Computed values

DFT-PBEsol predicts that BeLiSb (space group P63mc, hexagonal) has a density of 4.600 g/cm^3, a nearest-neighbor distance averaged over all atoms of 2.538 Å, a lattice parameter a of 4.138 Å, a lattice parameter c of 6.705 Å and a mean Be-site bond distance (CN = 7) of 2.554 Å. When it is measured, a = 4.15, c = 6.74 Å (experimental value quoted from the ICSD).
DFT-PBEsol gives full-Heusler AlCo2Cr (+1.6% (001) biaxial strain) a density of 7.219 g/cm^3, a nearest-neighbor distance averaged over all atoms of 2.451 Å, a d_min(Co–first shell) of 2.451 Å, a distance from Co to its farthest first-shell neighbor of 2.451 Å and an out-of-plane strain ε⊥ for the (001) orientation of -2.009 %.
rVV10 predicts that PbSnO2 (space group Cm, monoclinic) has a density of 7.762 g/cm^3, a nearest-neighbor distance averaged over all atoms of 2.205 Å, a lattice parameter a of 5.183 Å, a cell parameter along the b axis of 4.873 Å, a lattice parameter c of 12.12 Å and a conventional-cell β of 90.06 degrees.
DFT-PBEsol gives TlSbGe2N4 (space group I-4, tetragonal) a density of 7.533 g/cm^3, a nearest-neighbor distance averaged over all atoms of 2.022 Å, a lattice parameter a of 5.316 Å, a lattice parameter c of 8.228 Å and a mean Sb-site bond distance (CN = 4) of 2.424 Å.
DFT-PBEsol predicts that Li2BaS2 (space group P-3m1, trigonal) has a density of 3.257 g/cm^3, a nearest-neighbor distance averaged over all atoms of 2.557 Å, a lattice parameter a of 4.239 Å, a lattice parameter c of 7.056 Å and a mean Li-site bond distance (CN = 4) of 2.540 Å.
DFT-r2SCAN gives BiTa3N4O4 (space group Cm, monoclinic) a density of 8.492 g/cm^3, a nearest-neighbor distance averaged over all atoms of 1.966 Å, a lattice parameter a of 13.23 Å, a cell parameter along the b axis of 3.918 Å, a lattice parameter c of 6.878 Å and a conventional-cell β of 107.0 degrees.
DFT-PBEsol predicts that BiAs (bismuth arsenide) (space group P63/mmc, hexagonal) has a density of 8.838 g/cm^3, a nearest-neighbor distance averaged over all atoms of 2.995 Å, a lattice parameter a of 4.085 Å, a lattice parameter c of 7.383 Å and a shortest interatomic distance involving Bi of 2.995 Å.
DFT-PBEsol gives MoPbSr2O6 (space group Fm-3m, cubic) a density of 6.152 g/cm^3, a nearest-neighbor distance averaged over all atoms of 2.174 Å, a lattice parameter a of 8.528 Å and a mean Pb-site bond distance (CN = 6) of 2.360 Å.
DFT-PBEsol gives Al3AgNa2O6 (space group C2/c, monoclinic) a density of 4.637 g/cm^3, a nearest-neighbor distance averaged over all atoms of 2.039 Å, a lattice parameter a of 11.10 Å, a cell parameter along the b axis of 8.652 Å, a lattice parameter c of 4.983 Å and a conventional-cell β of 97.91 degrees.
DFT-PBEsol predicts that SnCd2Se2Te (space group Imm2, orthorhombic) has a density of 6.931 g/cm^3, a nearest-neighbor distance averaged over all atoms of 2.872 Å, a lattice parameter a of 4.156 Å, a cell parameter along the b axis of 5.855 Å, a lattice parameter c of 12.39 Å and a mean Cd-site bond distance (CN = 6) of 2.911 Å.
DFT-PBEsol gives ScGaAl2O6 (space group Pm) a density of 4.233 g/cm^3, a nearest-neighbor distance averaged over all atoms of 1.860 Å, a lattice parameter a of 6.041 Å, a cell parameter along the b axis of 3.024 Å, a lattice parameter c of 11.74 Å and a conventional-cell β of 104.6 degrees.
DFT-PBE predicts that SnGe7 (space group P-43m, cubic) has a density of 5.119 g/cm^3, a nearest-neighbor distance averaged over all atoms of 2.534 Å, a lattice parameter a of 5.881 Å and a mean Ge-site bond distance (CN = 4) of 2.536 Å.
DFT-PBE predicts that ReFePtNi (space group Pmmm) (remark: not the ground state) has a density of 15.71 g/cm^3, a nearest-neighbor distance averaged over all atoms of 2.588 Å, a lattice parameter a of 3.485 Å, a cell parameter along the b axis of 3.828 Å, a lattice parameter c of 3.928 Å and a mean Re-site bond distance (CN = 12) of 2.652 Å.
DFT-PBEsol gives NbTiCa2O6 (space group P4/mmm, tetragonal) a density of 4.372 g/cm^3, a nearest-neighbor distance averaged over all atoms of 2.088 Å, a lattice parameter a of 3.918 Å, a lattice parameter c of 7.842 Å and a mean Ca-site bond distance (CN = 12) of 2.775 Å.
DFT-PBE predicts that CsCaBr3 (cesium calcium tribromide) (space group P63/mmc, hexagonal) has a density of 3.424 g/cm^3, a nearest-neighbor distance averaged over all atoms of 3.122 Å, a lattice parameter a of 7.987 Å, a lattice parameter c of 7.244 Å and a mean Ca-site bond distance (CN = 6) of 2.904 Å. In experiments on CsCaBr3 (Pm-3m), the density is 3.72 g/cm³ (Eu2+-doped).
DFT-r2SCAN predicts that A15 IrMo3 (+1.5% (110) biaxial strain) has a density of 12.76 g/cm^3, a nearest-neighbor distance averaged over all atoms of 2.562 Å, a d_min(Ir–first shell) of 2.759 Å, a distance from Ir to its farthest first-shell neighbor of 2.813 Å and an out-of-plane strain ε⊥ for the (110) orientation of -1.422 %.
DFT (LDA) predicts that Ti3Ir3GeSi2 (space group P-62m) has a density of 10.97 g/cm^3, a nearest-neighbor distance averaged over all atoms of 2.471 Å, a lattice parameter a of 6.225 Å, a lattice parameter c of 3.828 Å and a mean Ir-site bond distance (CN = 12) of 2.729 Å.
r2SCAN+D3(BJ) predicts that PbSrF4 (space group P4/nmm, tetragonal) has a density of 6.454 g/cm^3 and a nearest-neighbor distance averaged over all atoms of 2.324 Å.
DFT-PBEsol gives La2BiNiO6 (space group P4/mmm) a density of 7.792 g/cm^3, a nearest-neighbor distance averaged over all atoms of 2.120 Å, a lattice parameter a of 4.084 Å, a lattice parameter c of 8.194 Å and a mean Bi-site bond distance (CN = 6) of 2.094 Å.
DFT-PBEsol gives simple cubic elemental selenium (P = 4.5 GPa) a density of 6.369 g/cm^3, a nearest-neighbor distance averaged over all atoms of 2.741 Å and a shortest interatomic distance involving Se of 2.741 Å. Measurements on Se (phase not stated) at ambient pressure find a density of 4.79 g/cm³ (one of several solid forms).
DFT (LDA) gives Ag2Se (space group I4/mmm) a density of 8.147 g/cm^3, a nearest-neighbor distance averaged over all atoms of 2.693 Å, a lattice parameter a of 4.466 Å, a lattice parameter c of 6.023 Å and a shortest interatomic distance involving Ag of 2.693 Å. Experiment gives Ag2Se (P212121) a density of 8 g/cm³.
DFT-PBEsol predicts that Y2Hf2O7 (yttrium hafnate) (space group C2/m, monoclinic) has a density of 6.118 g/cm^3, a nearest-neighbor distance averaged over all atoms of 2.009 Å, a lattice parameter a of 6.858 Å, a cell parameter along the b axis of 9.419 Å, a lattice parameter c of 5.516 Å and a conventional-cell β of 99.85 degrees.
DFT-PBE predicts that FeMnCr2 (space group P4/mmm, tetragonal) (remark: doubtful) has a density of 7.882 g/cm^3, a nearest-neighbor distance averaged over all atoms of 2.449 Å, a lattice parameter a of 2.856 Å, a lattice parameter c of 5.546 Å and a mean Cr-site bond distance (CN = 8) of 2.450 Å.
DFT-PBE predicts that Au (gold) has a density of 18.01 g/cm^3, a nearest-neighbor distance averaged over all atoms of 2.950 Å, a lattice parameter a of 4.173 Å and a mean Au-site bond distance (CN = 12) of 2.950 Å. Experiment gives it a density of 19.32 g/cm³ (ccp, 293 K) and a = 4.079 Å (cubic, 300 K).